Task: estimate the DFT (r2SCAN) result for trigonal SrCa$_3$Al$_3$Si$_5$ (space group P3m1, no. 156).
Answer: elastic shear modulus 37 GPa and tensile modulus 91 GPa

Q: What does Meep, on r2SCAN give for rhombohedral Hf$_2$CN (space group R-3m, no. 166) (gap: HSE06, wavelength: 220, period: 114, width: 34, height: 171)?
A: The wire grid polariser extinction ratio (ER) at 220 nm is 35.8 dB and the wire-grid pass-axis transmission (220 nm) is 22 %.

Task: estimate the DFT (r2SCAN) result for a cubic Li$_2$PtAl(110) slab (space group F-43m, no. 216).
Answer: γ$_{surf}$ 1.1 J m⁻²

Q: What does hybrid DFT (HSE06) give for triclinic zinc diphosphate (Zn$_2$P$_2$O$_7$) (space group P-1, no. 2)?
A: The net magnetic moment μ is 0.0 Bohr magnetons per atom.

Q: What does PBEsol, quasi-harmonic to first order give for monoclinic lutetium pyrosilicate (Lu$_2$Si$_2$O$_7$) (space group C2/m, no. 12)?
A: The direction-averaged linear CTE at 300 K from PBEsol is 1.9 ppm/°C, the average linear thermal expansion coefficient from 300 to 1000 K calculated with PBEsol is 3.1 ppm/°C, the mode-averaged Grüneisen parameter at 300 K calculated with the PBEsol functional is 0.38 and the PBEsol thermal pressure coefficient at 300 K is 0.87 MPa/K.
When it is measured, the linear thermal expansion coefficient is 5.4 10⁻⁶/K (polycrystal, 295 to 1523 K, dilatometry up to 1250 °C).

Task: estimate the DFT (r2SCAN) result for tetragonal Sr$_2$HfGeO$_6$ (space group I4/m, no. 87).
Answer: net magnetic moment μ 0.0 Bohr magnetons per atom

Q: What does DFT (r2SCAN) give for monoclinic K$_2$SiS$_4$ (space group C2, no. 5)?
A: The volumetric mass density is 2.00 g/cc, the ΔE vs. competing phases is 23 meV/atom and the cohesive energy of the solid is 3.69 eV atom⁻¹.

Task: estimate the DFT (r2SCAN) result for monoclinic Ni$_2$GeSi (space group P2$_1$/m, no. 11).
Answer: volumetric mass density 7.18 g/cc, ΔE vs. competing phases 33 meV/atom, cohesive energy of the solid 4.83 eV atom⁻¹ and N(E$_F$) 0.27 per eV per atom

Q: What does r2SCAN+U give for PbV2O5 (space group Pmmn)?
A: The largest site-resolved magnetic moment is 0.72 Bohr magnetons, the saturation magnetization is 0.00 T and the energy by which FM order is favored over the best competing order is -8 meV per magnetic atom.

Q: What does r2SCAN+U give for CoCr3RhO12 (space group P-1)?
A: The bulk modulus B$_0$ is 30 GPa.

Q: What does the bands' velocities (r2SCAN, with PBEsol's spin-orbit correction) give for In2BiTe (space group P4/mmm) (spin-orbit: if heavy)?
A: The unscreened free-carrier plasma energy (r2SCAN meta-GGA, any SOC correction included) is 5.58 eV.

Q: What does hybrid DFT (HSE06) give for RuSi7 (space group R-3) (wavelength: 193)?
A: The 193 nm refractive index calculated with the HSE06 hybrid functional is 1.46 and the birefringence at 193 nm from the HSE06 band structure is 0.063.

Q: What does r2SCAN, for one domain at 0 K give for monoclinic NaCaMgAlS$_4$ (space group Pc, no. 7) (remark: relaxed again to a b axis 15% shorter than its try's)?
A: The absolute c-axis piezoelectric strain coefficient d$_{33}$ is 33.4 pC/N.

Q: What does PBEsol, with HSE06's band energies give for tetragonal K$_2$PtH$_4$ (space group P4/mmm, no. 123) (carriers: electrons)?
A: The best-axis electron mobility from a full-matrix-element calculation is 120 cm²/Vs, the electron mobility perpendicular to the c axis in a tetragonal, trigonal or hexagonal crystal is 33 cm²/Vs, the μ$_e$ ∥ c in a uniaxial crystal is 120 cm²/Vs, the electron mobility weighted by the density-of-states effective mass to the power 3/2 is 17 cm²/Vs, the electron transport relaxation time τ$_e$ is 11 fs and the thermopower magnitude at an electron density of 10¹⁸ cm⁻³ from the same model is 380 uV/K.

Task: estimate the r2SCAN+rVV10 result for rhombohedral TlHg$_3$Cd$_3$SnAs$_3$Se$_{12}$ (space group R3, no. 146).
Answer: bulk modulus B$_0$ 26 GPa

Q: What does hybrid DFT (HSE06) give for HfNNbO<sub>3</sub> (space group P2<sub>1</sub>, no. 4)?
A: The theoretical smallest direct gap is 3.94 eV, the bandgap calculated with spin–orbit coupling (SOC) is 3.77 eV, the volumetric mass density is 8.29 g/cc and the ΔE vs. competing phases is 59 meV/atom.